Na2Te2O5 (sodium ditellurite) [No. 15] by HSE06 hybrid DFT => cell volume per atom 15.7 Å³ per atom [observed: volume 15.02 Å³/atom (diffraction)]
Ti3Ni4Ga2 [No. 164] by r2SCAN meta-GGA => ΔE_f -0.50 eV atom⁻¹
La2SiO4(CN2) [No. 14] by DD-r2SCANH with spin-orbit coupling => difference between the lowest direct and fundamental band gaps (E_dir − E_g) in DD-r2SCANH 0.13 eV
Bi15Sc16OsO48 [No. 1] by r2SCAN meta-GGA => cell volume per atom 13.6 Å³ per atom
In2HfS3 [No. 11] by r2SCAN+rVV10 => cell volume per atom 24.2 Å³ per atom
NaLaTe2 [No. 11] by r2SCAN meta-GGA => ΔE_f -1.57 eV atom⁻¹
Zn12GeSi5O24 [No. 1] by r2SCANh => cell volume per atom 12.5 Å³ per atom
ordered In0.75Ga1.25O3 [No. 230] by HSE06+D3 => computed bandgap 3.57 eV
Tb5Pd2Bi(001) surface [No. 140] by r2SCAN meta-GGA => adsorption energy of the undissociated H2S molecule with the r²SCAN meta-GGA -0.83 eV
NaSc3S4 [No. 166] by r2SCAN meta-GGA => bulk modulus B_0 74 GPa
cubic barium metastannate [No. 221] by G₀W₀@r2SCAN => bandgap calculated with G0W0 3.11 eV [observed: band gap 3.1 eV (perovskite)]
NiWO4 [P2/c] by r2SCAN meta-GGA => bulk modulus B_0 175 GPa [observed: bulk modulus 137 GPa (monoclinic wolframite, powder, high-pressure synchrotron XRD)]
RbPt5Ge2 [No. 123] by r2SCAN meta-GGA => mass density 11.63 g/cm³, ΔE vs. competing phases 141 meV per atom, cohesive energy 4.88 eV atom⁻¹, DOS at E_F 0.56 per eV per atom
BaMg40Zn7N32(010) surface [No. 44] by r2SCAN meta-GGA => surface formation energy 1.10 J m-2
Pd4Cu3Ge [I4/mmm], (100) surface by r2SCAN meta-GGA => adsorption energy of the undissociated CO2 molecule with the r²SCAN meta-GGA -0.13 eV
Pb23HgO24(010) surface [No. 38] by r2SCAN+rVV10 => surface formation energy 0.85 J m-2
Zr3IrN [No. 63] by r2SCAN meta-GGA => ΔE_f -1.27 eV atom⁻¹
KGdMo2O8 (potassium gadolinium double molybdate) [No. 60] by r2SCAN meta-GGA => mass density 4.54 g/cm³, ΔE vs. competing phases -38 meV per atom, cohesive energy 5.85 eV atom⁻¹
Hf2Zr3N4 [C2/m] by r2SCAN meta-GGA => mass density 9.58 g/cm³, ΔE vs. competing phases 39 meV per atom, cohesive energy 7.17 eV atom⁻¹, DOS at E_F 0.39 per eV per atom
HfTaN [No. 129] by r2SCAN meta-GGA => surface energy γ of the lowest-energy face in its most stable termination at the nitrogen-rich limit 1.58 J m-2, N-rich-limit work function ϕ of the energetically favoured termination of the easiest-to-form face 1.83 eV
YP3O9 [Cc] by r2SCAN meta-GGA => mass density 2.82 g/cm³, ΔE vs. competing phases 12 meV per atom, cohesive energy 5.79 eV atom⁻¹
Ta2CrRe(111) surface [No. 225], spin-unpolarized by r2SCAN meta-GGA => surface formation energy 3.53 J m-2
Nb3MoSe8 [No. 194] by r2SCAN+rVV10 (remark: the magnetic order is undecided) => largest atomic magnetic moment 0.31 μ_B, saturation magnetization 0.00 T, abs(P(E_F)) 0.00 %, magnetic energy difference ΔE = E_other − E_FM (lowest-energy other order) -1 meV per magnetic atom
Ca2ZnN2 [No. 139] by HSEsol => total magnetic moment per atom 0.00 μB per atom
UPt2Zn4 [No. 136], neutral vacancy on the Zn sublattice by r2SCAN meta-GGA => total magnetic moment difference (cell with one vacancy minus perfect cell) 0.08 μ_B
ordered Hf0.5Zr0.5C [No. 123] by DFT (PBEsol) => mass density 9.78 g/cm³, ΔE vs. competing phases 4 meV per atom, DOS at E_F 0.14 per eV per atom
Hf3BN2(10-13) surface [No. 164] by r2SCAN meta-GGA => surface formation energy 1.97 J m-2
vysotskite (PdS) [P42/m], Fe on Pd's site by the study of a defect (r2SCAN, against HSE06's band edges) => defect formation energy for a midgap Fermi level, minimized over the allowed atomic chemical potentials 0.31 eV
Ba15FeP48 [P1] by r2SCANh => mass density 3.72 g/cm³, ΔE vs. competing phases 49 meV per atom
Ti2AuBe2 [P4/mbm], (211) surface by r2SCAN meta-GGA => WF 4.18 eV
2H-AuAlO2(10-10) surface by r2SCAN meta-GGA => surface formation energy 1.06 J m-2
ordered Ge0.1875Si0.8125 [No. 1], substitutional Hg impurity at the Ge site by r2SCAN, against HSE06's band edges => defect acceptor level above the valence band edge 0.23 eV, energy separation between the deepest defect level and the nearest band edge 0.24 eV